Calculated properties

double perovskite InNaCs₂Cl₆, -0.8% equibiaxial strain in (001) by optB88-vdW -> calculated smallest direct gap 2.877 eV; vs measured: unstrained InNaCs2Cl6 (Fm-3m): optical gap 4.9 eV (powder, UV-vis absorption)
HgZnS2 (space group P3m1), +2% biaxial strain in the (11-20) plane by PBEsol (remark: doubtful: the gap is so narrow that the bands may be inverted) -> hole mass (harmonic mean over directions) 0.119 m_e
ordered Sc₀.₅Al₀.₅N (space group P6̄m2), at the lattice parameters of GaAlN₂ by PBEsol -> mean electron effective mass 0.46 m_e
In4PAsSb2 (space group P3m1) by PBEsol (remark: without LO-TO splitting) -> highest zone-center phonon frequency 298 cm-1
AuMg₃ (space group P6₃/mmc), -0.8% equibiaxial strain in (0001) by PBE -> volume 20.2 Å³/atom; vs measured: unstrained AuMg3 (P63/mmc): volume 19.72 Å³/atom (diffraction)
trigonal K₁.₅Na₀.₅CrO₄, uniaxially strained by -1% along [0001] by PBE (remark: without LO-TO splitting) -> highest zone-center phonon frequency 963 cm-1; vs measured: unstrained K1.5Na0.5CrO4 (P-3m1): highest zone-centre phonon 943.5 cm⁻¹ (powder, 297 K, infrared absorption)
In3GaTe2Se2 (space group P3m1) by PET-OMAD-S+D3(BJ) (machine-learned potential) (remark: without LO-TO splitting) -> highest zone-center phonon frequency 252 cm-1
SnHfCs₄Cl₁₂ (space group R3̄m), +3% equibiaxial strain in (101̄0) by PBEsol -> volume 31.9 Å³/atom
InS (space group I4/mcm) by PBEsol (remark: without LO-TO splitting) -> highest zone-center phonon frequency 331 cm-1; vs measured: InS (Pnnm): highest zone-centre phonon 317.6 cm⁻¹ (single crystal, 300 K, Raman scattering)
NiAs-type BiPt by r2SCAN -> density of states within about 0.2 eV of the Fermi level 0.437 states/eV per atom, mean Fermi velocity 9.376 10⁵ m/s
TaCrBa₄O₈ (space group Cmmm) by PBE+U -> formation energy -3.16 eV/atom
Sn₂ReMoS₈ (space group Pmm2) by rev-vdW-DF2 -> density of states within about 0.4 eV of the Fermi level 0.337 states/eV per atom
Cd₂CaP₂ (space group P3̄m1), under an applied pressure of 6 GPa by r2SCAN -> hole mass (harmonic mean over directions) 0.218 m_e
Al₃B₅As₈ (space group Pm) by r2SCAN -> lattice constant a 8.356 Å, lattice constant b 3.478 Å, lattice constant c 9.399 Å, density 4.470 g/cm³, mean distance to the nearest neighbour 2.071 Å, β of the conventional cell 92.71 °
Ta₂LiAgS₆ (space group Cmmm), under an applied pressure of 4.5 GPa by rev-vdW-DF2 -> density of states within about 0.2 eV of the Fermi level 0.212 states/eV per atom
Zn₂Sc₂CP₂ (space group P6̄m2), -1.2% equibiaxial strain in (0001) by PBE -> lattice constant a 3.764 Å, lattice constant c 9.598 Å, density 4.155 g/cm³, mean distance to the nearest neighbour 2.253 Å, shortest distance from Sc to its first shell of neighbours 2.173 Å, longest distance from Sc to its first shell of neighbours 2.812 Å